{"compound": "Sn2HfS4Se2", "space_group": "C2/m", "method": "HSE06+D3(BJ)", "computed E_g [eV]": 1.11}
{"compound": "ZrPt3S8", "space_group": "P-3m1", "method": "PBEsol", "computed E_g [eV]": 0.22}
{"compound": "PtNi3", "space_group": "I4/mmm", "system": "spins antiparallel between neighbouring (100) planes", "method": "PBEsol+SOC", "electronic density of states near the Fermi level (within about 0.4 eV) [states/eV per atom]": 2.017, "largest on-site spin moment [μB]": 0.020}
{"compound": "PtCoO2", "space_group": "R-3m", "system": "+3.38% shear strain between [1-100] and [0001]", "method": "optB86b-vdW", "electronic density of states near the Fermi level (within about 0.2 eV) [states/eV per atom]": 0.207, "mean Fermi velocity ⟨v_F⟩ [10⁵ m/s]": 5.570}
{"compound": "C5H9I4Hg2NO2", "space_group": "P1", "method": "SevenNet-0+D3(BJ) (machine-learned potential)", "frequency of the lowest Γ-point optical mode (negative values denote imaginary frequencies) [cm^-1]": 16.62}
{"compound": "ScVNO", "space_group": "P4/mmm", "method": "r2SCAN+SOC", "magnetization M [μB/atom]": 0.00}
{"compound": "D019 Fe3Ge", "space_group": "P6_3/mmc", "method": "LDA", "electronic density of states near the Fermi level (within about 0.2 eV) [states/eV per atom]": 0.994, "DOS spin polarization near E_F [%]": -17.49, "largest on-site spin moment [μB]": 1.911, "experimental value": "ordered moment 2 μB (hexagonal kagome, Mn3Sn type, for Fe)"}
{"compound": "V2MoS8", "space_group": "Cmm2", "system": "at 1 GPa", "method": "r2SCAN+D3(BJ)", "lattice parameter a [Å]": 4.343, "b lattice parameter [Å]": 22.17, "c [Å]": 5.636, "calculated density [g/cc]": 2.780, "average nearest-neighbor distance ⟨d_NN⟩ [Å]": 2.140, "shortest bond length from S to its first coordination sphere [Å]": 2.004}